Calculated properties

formula, symmetry, system, method, remark, result, measured
tetragonal intermetallic Pt₅Ag, No. 123, "+1.6% biaxial strain in the (100) plane, other dimensions held", DFT (LDA), -, average DOS within approximately ±0.2 eV of the Fermi level 1.438 states/eV per atom; energy difference ΔE with respect to the unstrained lattice 13.30 meV per atom; direction-averaged in-plane stress σ_ip (positive for tension) 8.434 GPa, -
tetragonal Mg₂SiO₄, No. 122, -, B3LYP, -, computed band gap 6.90 eV, "Mg2SiO4 (forsterite, Pnma): band gap 7.8 eV"
rhombohedral sodium uranium oxide (NaUO₄), No. 166, -, rVV10+SOC, -, cell volume per atom 13.5 Å3/atom, volume 13.28 Å³/atom (diffraction)
trigonal Zr₄S₂Se₅Te, No. 156, +0.75% biaxial strain in the (0001) plane, rev-vdW-DF2, -, computed band gap 0.00 eV, -
monoclinic niobium vanadium nitride (Nb₂VN₃), No. 8, +1.2% uniaxial strain along [100], TPSS, -, computed band gap 0.00 eV, -
orthorhombic intermetallic Mg₃HfTi₂Ag₆, No. 65, +2% uniaxial strain along [100], DFT-HSE06, -, net magnetic moment μ 0.28 μ_B/atom, -
rhombohedral Al₆TeO₁₂, No. 148, -, DFT (LDA), doubtful: it includes the strain energy of another functional's geometry, enthalpy of formation -2.89 eV atom⁻¹, -
monoclinic Sn₃MoS₆Se₂, No. 12, -, DFT-r2SCAN, -, cell volume per atom 24.1 Å3/atom, -
rhombohedral VZr₄C₃N₂, No. 166, -, PET-OMAD-S (machine-learned potential), -, enthalpy of formation -1.28 eV atom⁻¹, -
rhombohedral ZrGeO₄, No. 166, on the lattice of ZrHfO4, LAK, -, computed band gap 1.51 eV, -
tetragonal intermetallic Co₂NiGa, No. 123, -, DFT (LDA), -, average DOS within approximately ±0.2 eV of the Fermi level 1.365 states/eV per atom; average v_F 1.688 10⁵ m/s; DOS spin polarization near E_F -66.31 %; highest spin moment of any atom 1.201 μ_B, -
tetragonal silver mercury indium selenide (Ag₃Hg₂In₃Se₈), No. 81, -, PBE0, -, computed minimum direct energy gap 1.153 eV, -
rhombohedral intermetallic BaNiCu₂, No. 160, "+2% biaxial strain in the (0001) plane, other dimensions held", DFT (LDA), -, average DOS within approximately ±0.2 eV of the Fermi level 0.564 states/eV per atom; average v_F 4.928 10⁵ m/s, -
rhombohedral manganese iron molybdenum oxide (Mn₂FeMoO₆), No. 146, -, DFT-PBEsol, "doubtful: the run may have ended in a false, metastable or unconverged electronic or spin state", cell volume per atom 10.0 Å3/atom, -
rhombohedral CdSiO₃, No. 167, on the lattice of ZnSiO3, M11, -, computed band gap 11.09 eV, "unstrained CdSiO3 (P21/c): band gap 5.1 eV (powder, 10 K, synchrotron UV-VUV luminescence excitation edge)"
orthorhombic Co₂MoTi₃Si₂Ge, No. 46, -, DFT-HSE06, doubtful: it includes the strain energy of another functional's geometry, energy relative to the Pm ordering 1.934 meV per atom, -
rocksalt VN, -, on the lattice of TiN, DFT-PBEsol, -, net magnetic moment μ 0.00 μ_B/atom, -
cubic barium nickel oxide (Ba₂NiO₄), No. 227, -, DFT-r2SCAN, -, net magnetic moment μ 0.57 μ_B/atom, -
Cs2IrCl2Br4, I4/mmm, -, DFT-PBEsol, -, net magnetic moment μ 0.11 μ_B/atom, -
tetragonal intermetallic Y₃PdCd₂, No. 123, -, PET-OMat-S (machine-learned potential), without LO-TO splitting, ω_max(Γ) 163 cm⁻¹, -
monoclinic Cu₂SiSe₃, No. 9, -, DFT-PBEsol, -, cell volume per atom 20.2 Å3/atom, -
rhombohedral vanadium titanium niobium sulfide (VTiNbS₆), No. 146, on the lattice of VHfNbS6, HSE06+D3(BJ), -, highest spin moment of any atom 1.747 μ_B, -
hexagonal intermetallic ZrPtAl, No. 189, -, DFT-r2SCAN, doubtful: it relaxed to a cell whose proportions differ from the given one's by over 8%, average DOS within approximately ±0.2 eV of the Fermi level 0.606 states/eV per atom, -
trigonal SrBa₃Ge₂O₆, No. 164, "+2% biaxial strain in the (10-10) plane, other dimensions held", DFT-r2SCAN, doubtful, electron effective mass 1.19 m_0, -